MgCoC in P3m1 by r²SCAN -> volume 13.6 Å³/atom
Be2ZrTiO6 in #148 by r²SCAN -> volume 9.8 Å³/atom
Rb3AsTeSeS2 in #62 by HSE06 -> volume 38.3 Å³/atom
NaAuF2 in #166 by r²SCAN -> volume 14.9 Å³/atom
Sr2Mn(CO3)F5 in #14 by r2SCAN+U -> volume 13.4 Å³/atom
rock-salt barium sulfide by r2SCAN+rVV10 -> volume 32.6 Å³/atom; vs measured: volume = 32.58 Å³/atom (diffraction)
rhombohedral bismuth ferrite in #161 by r²SCAN -> volume 12.4 Å³/atom; vs measured: volume = 12.48 Å³/atom (diffraction)
AlPO4 (aluminum phosphate) in #4 by r²SCAN -> volume 15.3 Å³/atom; vs measured: AlPO4 (P3221): volume = 12.88 Å³/atom (298 K, diffraction)
Y2ScZrO5N in #4 by r²SCAN -> volume 12.7 Å³/atom
Mg2Ti3 in #139 by r²SCAN -> volume 19.1 Å³/atom
rutile manganese(II) fluoride in #136 by r²SCAN -> volume 13.0 Å³/atom; vs measured: volume = 13.11 Å³/atom (diffraction)
TaMo2O6 in #33 by r2SCAN+U -> volume 11.8 Å³/atom
Al2TaO5 in P-1 by r²SCAN -> volume 10.8 Å³/atom
Au2Sc2SnS4 in #12 by r2SCAN+rVV10 -> volume 20.8 Å³/atom
HfO (hafnium monoxide) in #12, spin-unpolarized by r²SCAN -> volume 14.0 Å³/atom
IrVO3 in #162 by r²SCAN -> volume 10.3 Å³/atom